DFT results

compound & space group & method & remark & E$_{form}$ [eV per atom] & experiment \\
\hline
Ca$_3$AgGa$_2$ & P4/mmm & GGA-PBEsol & - & -0.40 & - \\
Hf$_2$Mo & Cmcm & HSE & - & 0.05 & - \\
SrGe$_2$Br$_5$Cl & Cm & r²SCAN & - & -1.30 & - \\
Ti$_2$AgB$_2$ & Cmmm & r2SCAN+SOC & - & -0.62 & - \\
MgZnIn$_4$O$_8$ & R3m & vdW-DF-cx & doubtful: it includes the strain energy of another functional's geometry & -1.81 & - \\
BeZnSe$_2$ & Pmc2$_1$ & HSE & - & -0.88 & - \\
Hg$_7$Se$_3$Te$_4$ & R3m & HSE & - & -0.28 & - \\
W$_2$Ru$_2$CN & Pm & GGA-PBEsol & - & 0.08 & - \\
Ga$_4$BSb$_5$ & I$\bar{4}$m2 & PET-OMat-S+D3(BJ) (machine-learned potential) & - & 0.09 & - \\
MoTaNbC$_3$ & P4mm & SOGGA & - & -0.41 & - \\
Ra3Sr3S2O4 & P-1 & optB86b-vdW & doubtful: it includes the strain energy of another functional's geometry & -2.47 & - \\
Cd6TeS5 & Cm & HSE06+D3(BJ) & - & -0.62 & - \\
Eu$_4$SSe$_2$Te & Cmmm & SevenNet-l3i5 (machine-learned potential) & - & -1.96 & - \\
marcasite-type NiSe2 & Pnnm & WC & doubtful: it includes the strain energy of another functional's geometry & -0.28 & NiSe2 (Pa-3): formation enthalpy = -108.9 kJ/mol (298 K, quoted from Gmelin's Handbook of Inorganic Chemistry) \\
Hg$_3$PtSn$_8$ & Pm$\bar{3}$m & SevenNet-l3i5 (machine-learned potential) & - & -0.05 & - \\
NaScCu$_2$Cl$_6$ & R$\bar{3}$ & BEEF-vdW & - & -1.51 & - \\